According to PET-OMAD-S+D3(BJ) (machine-learned potential), Sn4S3Se5 in Cm (-4.5% biaxial strain in the (010) plane) has a volume of 21.4 Å³/atom.

As measured, GaAs (F-43m) at ambient pressure has a volume of 22.59 Å³/atom (diffraction). According to Tersoff (force field), SC16 gallium arsenide in No. 205 (pressurized to 4 GPa) (remark: doubtful: the result may have an error that comes from the set-up or the analysis) has a volume of 19.6 Å³/atom.

According to r2SCAN, NiAg11Sn3Sb in No. 6 (-1% (100) biaxial strain) has a volume of 18.4 Å³/atom.

According to PBEsol, ordered Cd0.5Zn0.5S in No. 156 has a volume of 21.9 Å³/atom.

At the PBE level, WGeSi in No. 6 (+2% (001) biaxial strain) shows a volume of 15.0 Å³/atom.

At the PBEsol level, ZrTi3Si3Ge in No. 6 (-3% (001) biaxial strain) shows a volume of 15.0 Å³/atom.

Experimentally, unstrained LuH2 (Fm-3m) has a volume of 10.62 Å³/atom (diffraction). According to PBE, cubic lutetium dihydride (+1% (111) biaxial strain) has a volume of 10.7 Å³/atom.

Experimentally, KPt2S3 (R-3m) has a volume of 22.63 Å³/atom (diffraction). According to PBEsol, KPt2S3 in No. 166 has a volume of 22.8 Å³/atom.

According to PET-OMat-S (machine-learned potential), Si2As2O in No. 36 (-0.75% (100) biaxial strain) has a volume of 20.6 Å³/atom.

According to PET-OMAD-S (machine-learned potential), Hf2TiN3 in P-3m1 has a volume of 10.7 Å³/atom.

According to SevenNet-l3i5 (machine-learned potential), ordered WGe0.5Si1.5 in No. 6 has a volume of 14.1 Å³/atom.

At the SevenNet-0 (machine-learned potential) level, BaSrZr2O6 in Amm2 (-0.5% biaxial strain in the (001) plane) shows a volume of 15.0 Å³/atom.